First-principles data

Formula  Space group  Case  Theory  Remark  Calculated energy band gap [eV]  experiment
Sn4Cd2S3Te3  P3m1, trigonal  -  TPSS  doubtful: so small a gap may close between the k-points  0.02  -
Hf3Zr2VN6  P3m1, trigonal  -1% biaxial strain in the (0001) plane  PBEsol+DMFT  -  0.00  -
In4BP5  R3m, rhombohedral  on the lattice of Ga4BP5  HSE06 hybrid DFT  doubtful  0.40  -
In2Hf2O7  C2/m, monoclinic  -  MGGAC  -  3.54  -
NbAuGa  P-6m2, hexagonal  -  AM05  -  0.00  -
CrPS2  C2/m, monoclinic  -  PBEsol+DMFT  -  0.00  -
BiSbSi2O7  C2  -  GW (G₀W₀@r2SCAN)  -  3.87  -
vacancy-ordered double perovskite Cs2SnBr6  Fm-3m, cubic  -  DD-PBE0  -  3.69  -
Pd3Se4  C2/m, monoclinic  -1.5% uniaxial strain along [100]  HSE06 hybrid DFT  -  0.00  -
Cu3AuS2  R32, rhombohedral  +4.5% uniaxial strain along [0001]  vdW-DF  -  1.41  -
Ti2Nb3Ru5  P4/mmm, tetragonal  -  HSE06 hybrid DFT  -  0.00  -
CrCl3  Pm-3m  on the lattice of MoCl3  DFT (PBEsol)  -  0.00  unstrained CrCl3 (monoclinic layered, C2/m): optical gap 3.1 eV (optical transmission)
SbAs5S3Se6  Cm, monoclinic  +3% uniaxial strain along [100]  HSE06+D3(BJ)  -  0.97  -
CrO2  R3m, rhombohedral  on the lattice of MoO2  vdW-DF-cx  -  0.00  -
CdAl4As2P2S  Pm, monoclinic  +1.5% biaxial strain in the (001) plane, other dimensions held  HSEsol  -  2.11  -
Au3Cd  I4/mmm  -  BEEF-vdW  -  0.00  -